First-principles data

Formula  Space group  Functional  Calculated VBM–CBM gap [eV]  expt.
SnF3  I4/mmm  DFT-HSE06  2.02  -
monoclinic Sr<sub>2</sub>PdTiO<sub>6</sub>  C2/m, #12  DFT-PBEsol  0.78  -
trigonal Ti<sub>3</sub>PdPt<sub>2</sub>Ge<sub>3</sub>  P3m1, #156  DFT-HSE06  1.40  -
Pb2PaO4Cl  P4/mmm  DFT-HSE06  3.40  -
orthorhombic YRh<sub>2</sub>Zn<sub>3</sub>  Pma2, #28  DFT-r2SCAN  0.00  -
Ruddlesden-Popper strontium orthostannate  I4/mmm, #139  DFT-r2SCAN  3.58  Sr2SnO4 (Cmce): optical gap = 4.6 eV (roughly, at an unstated temperature, by optical absorption)
cotunnite (PbCl2)  Pnma  DD-RSH-CAM with spin-orbit coupling  4.93  band gap = 4.86 eV (probably a direct gap, at an unstated temperature, from optical spectra, on microcrystals embedded in NaCl)
tetragonal CaCrN<sub>2</sub>  I-42d, #122  DFT-HSE06  0.27  -
Zn2PF  P21  DFT-HSE06  2.44  -
monoclinic RbCl<sub>5</sub>  Cm, #8  DFT-HSE06  3.26  -
tetragonal LaBiO<sub>2</sub>Te  I4mm, #107  DFT-HSE06  1.47  -
orthorhombic Zr<sub>2</sub>HI<sub>6</sub>  Amm2, #38  optB86b-vdW  0.00  -
tetragonal Ba<sub>2</sub>PdPtH<sub>6</sub>  I4/mmm, #139  DFT-HSE06  0.48  -
Sn2TeCl2  P-3m1  DFT-HSE06  1.76  -
orthorhombic Rb<sub>2</sub>CuGaP<sub>2</sub>  Pmmn, #59  DFT-HSE06  0.56  -
BiNbS2  P-6m2  rev-vdW-DF2  0.00  -
tetragonal SrCaI<sub>2</sub>F<sub>2</sub>  P4mm, #99  DFT-HSE06  5.19  -
monoclinic ThTiO<sub>4</sub>  P2<sub>1</sub>/c, #14  DFT-HSE06  4.57  -
K2AgAs3Se6  P21/c  DFT-HSE06  2.12  -
RbCu3S2  C2/m  r²SCAN+rVV10  0.79  -
cubic YRhBi  F-43m, #216  DFT-r2SCAN  0.00  -
triclinic thallium tricyanomethanide (TlC<sub>4</sub>N<sub>3</sub>)  P-1, #2  DD-r²SCANH with spin-orbit coupling  4.95  -
Na5Bi2H  Immm  DFT-r2SCAN  0.00  -
Ti2GaN  P63/mmc  r²SCAN+rVV10  0.00  -